{"formula": "K2ClBr", "sg": "R-3m", "case": "+2.25% biaxial strain in (0001), no Poisson relaxation", "xc": "HSE06@PBE", "calculated energy gap [eV]": 5.71}
{"formula": "BiSbSeTe2", "sg": "R3m", "case": "[0001] axis strained uniaxially by -1.2%", "xc": "PBE+D3(BJ)", "lattice parameter a [Å]": 4.257, "unit-cell parameter c [Å]": 29.04, "ρ [g cm⁻³]": 7.268, "average nearest-neighbor distance [Å]": 3.017, "shortest Bi–neighbor distance in the first coordination shell [Å]": 3.045, "longest Bi–X distance (X = first-shell neighbor) [Å]": 3.063}
{"formula": "TiNbRu2 intermetallic", "sg": "Fm-3m", "case": "at a pressure of 10 GPa", "xc": "GGA-PBE", "mean Fermi velocity ⟨v_F⟩ [10⁵ m/s]": 3.434}
{"formula": "CoPt", "sg": "Pm-3m", "xc": "vdW-DF-C09", "DOS near E_F (about ±0.2 eV) [states/eV per atom]": 1.768, "spin polarization ratio near the Fermi energy [%]": -80.81, "highest spin moment of any atom [μB]": 1.882, "ΔE relative to P4/mmm [meV per atom]": 183.8, "experiment": "CoPt (CuAuI type, P4/mmm): ordered moment = 1.6 μB (for Co, atomically ordered)"}
{"formula": "Si2N2O", "sg": "Cmc21", "case": "at 10 GPa", "xc": "GGA-PBEsol", "CBM effective mass [m₀]": 0.46}
{"formula": "Ba4CoPd4Si5", "sg": "Cmcm", "xc": "GGA-PBE", "magnetization M [μB per atom]": 0.00}
{"formula": "cobalt zinc carbide Co20Zn3C6", "sg": "Fm-3m", "xc": "GGA-PBE", "magnetization M [μB per atom]": 0.58}
{"formula": "zinc mercury sulfide ZnHgS2", "sg": "R3m", "xc": "MACE-MPA-0 (machine-learned potential)", "formation energy from the elements [eV atom⁻¹]": -0.44}
{"formula": "TiIrCoAl intermetallic", "sg": "Pmmm", "xc": "LDA (VWN)", "magnetization M [μB per atom]": 0.16}
{"formula": "GeSi3O8", "sg": "C2", "case": "[001] axis strained uniaxially by -3%", "xc": "GGA-PBEsol", "calculated energy gap [eV]": 4.74}
{"formula": "wurtzite InN", "sg": "P63mc", "xc": "B3PW91", "calculated energy gap [eV]": 1.09, "experiment": "band gap = 0.7 eV (wurtzite, 298 K, approximate)"}
{"formula": "Ga4PAs3", "sg": "Amm2", "xc": "GGA-PBEsol", "formation energy from the elements [eV atom⁻¹]": -0.33}
{"formula": "aluminum indium gallium oxide Al2InGaO6", "sg": "R3", "xc": "SevenNet-l3i5 (machine-learned potential)", "single-crystal elastic constant C44 [GPa]": 82.68, "ν (Hill average)": 0.297, "isotropic aggregate V_P [km s⁻¹]": 7.612, "shear sound speed (polycrystalline) [km s⁻¹]": 4.088, "Θ_D (elastic) [K]": 628.7}
{"formula": "3C-SiC", "sg": "F-43m", "xc": "PET-OMat-S (machine-learned potential)", "volume [A^3/atom]": 10.5, "experiment": "volume = 10.35 Å³/atom (diffraction)"}
{"formula": "Ag2Ga", "sg": "P-62m", "case": "at 1.5 GPa", "xc": "MACE-MPA-0 (machine-learned potential)", "volume [A^3/atom]": 17.0}
{"formula": "potassium lithium tin nitride KLiSnN2", "sg": "P-4m2", "xc": "PET-OMat-S (machine-learned potential)", "formation energy from the elements [eV atom⁻¹]": -0.10}